DFT results

formula & symmetry & functional & remark & heat of formation [eV atom⁻¹] & experiment \\
\hline
iron trigallide (FeGa₃) & #136 & r2SCAN+rVV10 & - & -0.11 & formation enthalpy -99.2 kJ/mol (powder, 298 K, direct synthesis calorimetry) \\
Sc2CuAl & Amm2 & rev-vdW-DF2 & doubtful: it includes the strain energy of another functional's geometry & -0.32 & - \\